Calculated properties

According to HSEsol, FeSi-type CoSi (at 4.5 GPa) has a theoretical VBM–CBM gap of 0.0 eV.

According to PBE, W2Ta in I4/mmm has a density of electronic states g(E) within roughly 0.2 eV on either side of the Fermi level of 0.410 states/eV per atom and an average band velocity magnitude at E_F of 7.697 10⁵ m/s.

At the Tersoff (force field) level, trigonal GeSi3 in P3m1, #156 (biaxial ε_∥ = -3%, (0001) plane) shows an average volume per atom of 20 Å^3/atom.

At the r2SCAN level, tetragonal TiInN2 in P4/mmm, #123 (superlattice with a 1 + 1 repeat) shows a density of 7.054 g cm⁻³, a mean distance to the closest neighbouring atom of 2.214 Å, a lattice parameter a of 3.131 Å, a c of 4.580 Å, an average distance d_avg from Ti to the 6 nearest atoms of 2.239 Å and an average distance d_avg from In to the 6 nearest atoms of 2.239 Å.

According to PBE, CaF2-type PtGa2 (strained +1.12% in shear between [110] and [001]) (remark: without LO-TO splitting) has a highest optical phonon frequency at Γ of 161 cm-1.

According to r2SCAN, tetragonal InGa3P4 in I-42m, #121 (lattice fixed to that of InGa3As4) has a hole conductivity effective mass (directional harmonic mean) of 0.158 m_e.

According to PET-OMAD-S (machine-learned potential), cubic Si7Ge in P-43m, #215 has a bulk modulus B of 85 GPa.

When Ag (Fm-3m) is measured, the shear modulus is 30.3 GPa (293 K, isotropic aggregate), the Young's modulus is 83 GPa (bulk reference value), the C11 is 122 GPa (cubic, single crystal, 298 K, adiabatic), the C12 is 93.7 GPa (single crystal, 300 K, adiabatic), the C44 is 46.1 GPa (fcc, 298 K) and the Poisson's ratio is 0.38 (298 K). According to PET-OMAD-S (machine-learned potential), cubic Ag in Fm-3m, #225 has a Voigt–Reuss–Hill shear modulus of 40.62 GPa, a Hill-averaged Young's modulus of 108.8 GPa, an elastic tensor component C11 of 148.2 GPa, an elastic tensor component C12 of 94.60 GPa, an elastic tensor component C44 of 53.70 GPa and a ν_VRH of 0.339.

At the PBEsol level, trigonal RhCu in P3m1, #156 shows a ρ_0λ within the basal plane of 6.623 10⁻¹⁶ Ω m² and a ρλ figure of merit for c-axis transport of 8.542 10⁻¹⁶ Ω m².

Experimentally, InP (F-43m) has a shear modulus of 34.3 GPa (isotropic average of measured elastic constants), a Young's modulus of 89 GPa, a C11 of 102.8 GPa (sphalerite), a C12 of 57.6 GPa (cubic ZnS structure) and a C44 of 46 GPa (cubic ZnS structure). At the PBEsol level, zinc-blende InP in F-43m, #216 shows a Voigt–Reuss–Hill shear modulus of 32.28 GPa, a Hill-averaged Young's modulus of 83.42 GPa, an elastic tensor component C11 of 94.72 GPa, an elastic tensor component C12 of 53.02 GPa and an elastic tensor component C44 of 43.27 GPa.

According to PW91, antifluorite Rb2Se in Fm-3m has a theoretical minimum direct band gap of 2.294 eV.

According to MEAM (force field), wurtzite AlN (+0.75% uniaxial deformation along [11-20]) has a total energy per atom referenced to zero strain of 0.326 meV per atom and a uniaxial normal stress (compression negative) of 1.312 GPa.

Measurements on MgSe (zinc blende, F-43m) find a band gap of 4.05 eV (300 K). At the HSE06 level, B1 MgSe shows a theoretical VBM–CBM gap of 2.7 eV.

According to PBE, alpha-MgH2 in P42/mnm, #136 (+1% uniaxial deformation along [110]) has a theoretical minimum direct band gap of 4.541 eV.

At the PET-OMAD-S (machine-learned potential) level, trigonal SiSn in P3m1, #156 (remark: without LO-TO splitting) shows a highest optical phonon frequency at Γ of 435 cm-1.

Experimentally, unstrained MgO (Fm-3m) has a volume of 9.31 Å³/atom (296 K, diffraction). At the rigid-ion Morse (force field) level, B1 MgO (biaxial ε_∥ = -2.4%, (001) plane) shows an average volume per atom of 9 Å^3/atom.